DFT results

Al₄ZnMgO₈ (F-43m), uniaxially strained by -3% along [001] by DFT-PBE -> energy relative to the unstrained cell 4.603 meV/atom, uniaxial stress, positive in tension -4.727 GPa
Y₂Sc₃N₅ (I4/mmm), keeping the Sc₃In₂N₅ lattice by DFT-PBEsol -> mean distance to the nearest neighbour 2.201 Å, mean distance from the Y site to its 6 nearest neighbours 2.310 Å
Cu₂CaSrO₄ (P4/mmm), (110) in-plane biaxial strain of -3% by DFT-PBEsol -> strain normal to the (110) plane 1.490 %
Ga₂BP₃ (Imm2), under 10 GPa pressure by DFT-PBEsol -> volume 15.5 Å³ per atom
NbTaN₂ (P-3m1), (0001) in-plane biaxial strain of +2.4% by PET-OMAD-S (machine-learned potential) -> volume 10.8 Å³ per atom
Ni₈CN (P4/mmm) by MACE-MPA-0 (machine-learned potential) -> formation energy 0.11 eV per atom
Fe₂LaPbO₆ (R32) by PET-OMat-S (machine-learned potential) -> volume 12.4 Å³ per atom
NbTaAg₂O₆ (R3) by DFT-PBEsol -> hole mass (harmonic mean over directions) 1.715 m_e
Zr₂Sr₃O₇ (I4/mmm) by DFT-PBEsol -> volume 14.7 Å³ per atom
h-MgO by DFT-r2SCAN -> static dielectric constant 6.9; vs expt.: MgO (periclase, Fm-3m): static permittivity 9.7 (at 1 MHz)
Ge (R-3m) by r2SCAN+rVV10 -> volume 22.9 Å³ per atom; vs expt.: Ge (Fd-3m): volume 22.63 Å³/atom (diffraction)
K2PbClF6 (Fm-3m) by DFT-PBEsol -> volume 20.9 Å³ per atom
Cs3AlF6 (Fm-3m) by DFT-PBE -> density 4.285 g/cm³, mean distance to the nearest neighbour 2.254 Å, lattice constant a 9.422 Å, mean distance from the Al site to its 6 nearest neighbours 1.848 Å; vs expt.: a = 9.323 Å (diffraction)
ZrHf (P-6m2), under 4.5 GPa pressure by MACE-MPA-0 (machine-learned potential) (remark: without LO-TO splitting) -> highest zone-center phonon 108 cm⁻¹
Ga₆P₅As (P3m1) by PBE+D3(BJ) (remark: doubtful: it includes the strain energy of another functional's geometry) -> formation energy -0.37 eV per atom
Sb2GaP3 (P3m1) by DFT-PBEsol (remark: doubtful: it includes the strain energy of another functional's geometry) -> formation energy 0.14 eV per atom
palladosilicide (Pd₂Si) by DFT-r2SCAN -> volume 14.1 Å³ per atom; vs expt.: volume 13.94 Å³/atom (diffraction)
hexagonal ZnTe (P6₃mc) by HSE03 -> calculated band gap 2.09 eV; vs expt.: ZnTe (P63mc): band gap 2.3 eV (nanostructure, micro-photoluminescence of single nanowires at room temperature)
HgCdSeTe (R3m), under uniaxial strain of +1% in the [0001] direction, other dimensions fixed by DFT-PBEsol -> mean distance to the nearest neighbour 2.696 Å, shortest distance from Se to its first shell of neighbours 2.642 Å, longest distance from Se to its first shell of neighbours 2.714 Å
AlB₂N₃ (P-6m2) by PBE+D3(BJ) -> density of states within about 0.4 eV of the Fermi level 0.096 states/eV per atom
Sn₂GeSi (P-4m2), (001) in-plane biaxial strain of -1.5% by DFT-PBEsol -> lowest optical phonon at the zone centre (negative if imaginary) 56.98 cm⁻¹
YN (Fm-3m), keeping the InN lattice by DFT-PBE -> shear modulus (Hill average) 159.3 GPa, Young's modulus (Hill average) 398.0 GPa, elastic constant C11 556.5 GPa, elastic constant C12 119.1 GPa, elastic constant C44 128.5 GPa
Ti2CN (P4/mmm), on the lattice of Zr2CN by DFT-r2SCAN -> calculated band gap 0.00 eV
CdZn2S3 (P3m1), +0.8% biaxial strain in the (0001) plane by PET-OMat-S (machine-learned potential) -> energy relative to the unstrained cell 1.058 meV/atom, mean in-plane stress, positive in tension 0.929 GPa
ZnCaO₂ (C2/m) by DFT (LDA) -> electron effective mass 0.35 electron masses
NbMo2CrN4 (P2/m) by DFT-PBE -> formation energy -0.57 eV per atom
Y3InAlN5 (Cm) by DFT-PBEsol -> hole mass (harmonic mean over directions) 0.591 m_e
GeIn₂S₂Te₂ (Imm2), keeping the GeAs₂S₂Te₂ lattice by DFT-PBE (remark: doubtful) -> density of states within about 0.2 eV of the Fermi level 0.249 states/eV per atom
OsNbLi₂O₆ (R3), (0001) in-plane biaxial strain of -2.4% by DFT-PBEsol -> calculated band gap 0.00 eV
RuFe (P4/mmm), under uniaxial strain of +1% in the [100] direction, other dimensions fixed by SevenNet-l3i5 (machine-learned potential) (remark: without LO-TO splitting) -> highest zone-center phonon 291 cm⁻¹
In6P2AsSb3 (Pmm2) by PET-OMAD-S (machine-learned potential) -> bulk modulus 49 GPa
CoTa₂C₂ (P4/mnc) by DFT-PBE -> calculated gap between filled and empty bands at the mesh's k-points, which can be wider than the band gap (0 if under 0.1 eV) 0.00 eV